| Formula | Symmetry | Case | Method | Remark | Result | experiment |
|---|---|---|---|---|---|---|
| trigonal GaAl₃P₂As₂ | No. 156 | (11-20) surface plane, film thickness 5.9 Å | HSE06 | - | mean nearest-neighbor separation 2.368 Å; slab thickness between the outermost nuclei 4.460 Å; shortest interatomic contact 2.300 Å | - |
| β-K2SO4-type Ba₂SiO₄ | - | boron at the silicon position, on 1 of 4 sublattice sites | HISS | - | theoretical width of the largest electronic gap close to E_F 3.910 eV; theoretical E_gap (HOMO-LUMO) 2.501 eV; total spin moment per cell 1 Bohr magnetons; maximum atom-resolved spin moment 0.611 Bohr magnetons | - |
| Y₃PdAl₃Si₂ | - | film with its surfaces parallel to the (10-10) planes, film thickness ~12 Å, plane indexed on the ordered lattice, Gd replacing the outermost Y atoms | HISS | - | magnetic moment per atom 0.8 Bohr magnetons per atom | - |
| monoclinic TiNb₄ | No. 12 | (100) surface plane, film thickness 20.2 Å | HSE06 | doubtful: it includes the strain energy of another functional's geometry | surface formation energy 2.5 J m-2 | - |
| monoclinic Ir₂O₂F₃ | No. 15 | (001) surface plane, film thickness 5.4 Å | r2SCAN | - | mean nearest-neighbor separation 1.870 Å; slab thickness between the outermost nuclei 6.084 Å; shortest interatomic contact 1.776 Å | - |
| CoNi3Cu2 | P-3m1 | - | PET-OMat-S (machine-learned potential) | - | formation energy from the elements 0.0 eV atom⁻¹ | - |
| orthorhombic Cu₂SiS₃ | No. 44 | (010) surface plane, film thickness 10.8 Å | r2SCAN | - | theoretical E_g 0.6 eV | bulk Cu2SiS3 (phase not stated): band gap = 2.56 eV |
| AuCuInSn3 | P3m1 | neutral Au vacancy (next to 1 Au, 1 In and 6 Sn), 36-atom cell, from the pure elements | HSE06 | doubtful: it includes the strain energy of another functional's geometry | formation energy 0.6 eV | - |
| monoclinic Li₃Ba₂NbN₄ | No. 15 | (001) surface plane, film thickness 9.6 Å | r2SCAN | - | CBM depth below vacuum 1.1 eV | - |
| monoclinic Zr₁₀NiSnSb₄ | No. 5 | neutral nickel-on-zirconium antisite (6-fold site), 32-atom host supercell, chemical potentials taken from the elemental phases | r2SCAN | - | formation energy 1.5 eV | - |
| TaAgPt3 | Cm | - | r2SCAN | - | V/N 16 A^3/atom | - |
| MgCu₂Se₂ | - | film with its surfaces parallel to the (11-20) planes, film thickness ~8 Å, plane indexed on the ordered lattice, S replacing the outermost Se atoms | r2SCAN | - | CBM depth below vacuum 3.7 eV | - |
| rhombohedral AgCl | No. 160 | (11-20) surface plane, film thickness 10.4 Å | HSE06 | doubtful: it includes the strain energy of another functional's geometry | surface formation energy 0.2 J m-2 | - |
| tetragonal CaAg₂Ga₂ | No. 129 | neutral nitrogen in an interstitial position, 30-atom host supercell | r2SCAN | - | largest displacement of a host atom 0.354 Å | - |
| trigonal TaSi₂ | No. 151 | silver at the tantalum position, on 1 of 9 sublattice sites | r²SCAN-L | - | DOS near E_F (about ±0.4 eV) 0.310 states/eV per atom | - |
| tetragonal CaPdPtGe₂ | No. 119 | neutral platinum vacancy defect, 25-atom host supercell, chemical potentials taken from the elemental phases | r2SCAN | - | formation energy 1.5 eV | - |
| orthorhombic LiH₂SeI | No. 51 | arsenic at the selenium position, on 1 of 8 sublattice sites | r2SCAN | - | total spin moment per cell 1 Bohr magnetons; maximum atom-resolved spin moment 0.413 Bohr magnetons | - |
| monoclinic ordered HfSe₁.₅Te₀.₅ | No. 12 | neutral oxygen in an interstitial position, 24-atom host supercell, chemical potentials taken from the elemental phases | HSE06+D3(BJ) | doubtful: it includes the strain energy of another functional's geometry | formation energy -1.6 eV | - |
| trigonal Sn₃Ge₄C | No. 156 | (11-20) surface plane, film thickness 8.1 Å | PBEsol | - | theoretical E_g 0.0 eV | - |
| Hf3TiS4Se4 | Cm | - | PET-OMAD-S+D3(BJ) (machine-learned potential) | - | frequency of the lowest Γ-point optical mode (negative values denote imaginary frequencies) 47.75 1/cm | - |
| orthorhombic CaAgSb | No. 62 | - | PBEsol | - | a 7.582 Å; length of lattice vector b 4.553 Å; c 8.331 Å; mass per unit volume 6.229 g cm⁻³; mean nearest-neighbor separation 2.930 Å; shortest interatomic contact 2.820 Å | a = 7.708, b = 4.59, c = 8.393 Å (diffraction, on the paper's own axes) |
| Ta2V3W | R-3m | - | r2SCAN | - | V/N 15 A^3/atom | - |
| tetragonal TaRu₂Ge | No. 139 | (100) surface plane, film thickness 6.2 Å | HSE06 | - | theoretical E_g 0.0 eV | - |
| rhombohedral BaMg₂Ag₂Ga₂ | No. 166 | (10-11) surface plane, film thickness 3.9 Å | r²SCAN+SOC | doubtful: it includes the strain energy of another functional's geometry | surface formation energy 0.9 J m-2 | - |